DFT results

Q: What does PBEsol+DMFT give for HfMnGaC (space group #187)?
A: The long-time d-shell moment in the paramagnet (maximum over sites) is 0.965 μB, the max. d-shell μ$_{inst}$ is 2.133 μB and the quasiparticle mass enhancement is 2.027.

Task: estimate the WC result for hcp Al (space group P63/mmc).
Answer: aggregate compressional wave velocity V$_P$ 6.208 km/s, speed of sound (shear waves, polycrystal) 2.778 km/s and θ$_D$ from the mean sound velocity 366.3 K
In experiments on Al (Fm-3m), the longitudinal speed of sound is 6.32 km/s (at 5 MHz) and the transverse speed of sound is 3.04 km/s (polycrystal, 295 K). In experiments on Al (phase not stated), the Debye temperature is 428 K (limit as T approaches 0 K).

Q: What does HSE06+BSE give for scheelite-type calcium molybdenum oxide (+1.6% equibiaxial strain in (100))?
A: The exciton binding energy (lowest direct state) is 1.468 eV, the lowest dipole-allowed exciton energy is 3.922 eV and the BSE refractive index at 589 nm is 2.067.
Measurements on unstrained CaMoO4 (powellite, tetragonal, I41/a) find a refractive index of 1.974 (at 589 nm).

Q: What does SevenNet-l3i5 (machine-learned potential) give for Pb$_2$ZnO$_2$Cl$_2$ (space group #12) (remark: doubtful: it includes the strain energy of another functional's geometry)?
A: The enthalpy of formation is -1.25 eV per atom.